DFT results

- B3PAsSb [Imm2], 3 GPa: HSE06 calculated lowest direct band-gap energy E_dir 1.207 eV
- AlBP2 [R3m], 2 GPa: HSE06 calculated lowest direct band-gap energy E_dir 2.474 eV
- KCd2InSe4 [I-42m], +1% isotropic strain within the (001) plane: PBEsol+D3(BJ) calculated lowest direct band-gap energy E_dir 0.452 eV
- K2YO6I [Fm-3m], +3% (001) biaxial strain, out-of-plane dimension fixed: PBEsol calculated lowest direct band-gap energy E_dir 1.824 eV
- In3AlP4 [R3m]: r2SCAN+SOC calculated lowest direct band-gap energy E_dir 1.462 eV; vs lab value: In3AlP4 (alloy, P63mc): band gap 2.05 eV (nanostructure, 300 K, cathodoluminescence)
- Cs2NaInI4 [P2/m], +2% isotropic strain within the (001) plane: r2SCANh calculated lowest direct band-gap energy E_dir 3.698 eV
- BaAl2Se4 [Cccm], same cell size and shape as BaAl2S4: DD-RSH-CAM calculated lowest direct band-gap energy E_dir 4.358 eV
- zinc-blende beryllium selenide, +0.5% isotropic strain within the (001) plane: WC calculated lowest direct band-gap energy E_dir 3.996 eV; vs lab value: unstrained BeSe (zincblende, F-43m): smallest direct gap 5.5 eV (direct gap at zone centre)
- AgAlC4P2N2 [Cmm2]: PBEsol calculated lowest direct band-gap energy E_dir 3.200 eV
- CaGa2Bi2O7 [R32]: HISS calculated lowest direct band-gap energy E_dir 5.084 eV
- TaPtGa [F-43m], +2% uniaxial strain along [110]: PBEsol calculated lowest direct band-gap energy E_dir 0.914 eV
- Se [Cmme]: r2SCAN+D3(BJ) calculated lowest direct band-gap energy E_dir 0.751 eV; vs lab value: Se (P3221): smallest direct gap 1.95 eV (at an unstated temperature)
- MgTe [P42/mnm]: GW (G0W0@r2SCAN) calculated lowest direct band-gap energy E_dir 4.039 eV; vs lab value: MgTe (F-43m): band gap 3.6 eV
- Al3BN2As2 [Cm]: r²SCAN calculated lowest direct band-gap energy E_dir 0.285 eV
- ScYN2 [P-3m1]: GW (G0W0@HSE06) calculated lowest direct band-gap energy E_dir 1.655 eV
- Na2TlInBr4 [P2/m], [100] axis strained uniaxially by -3%: N12-SX calculated lowest direct band-gap energy E_dir 3.578 eV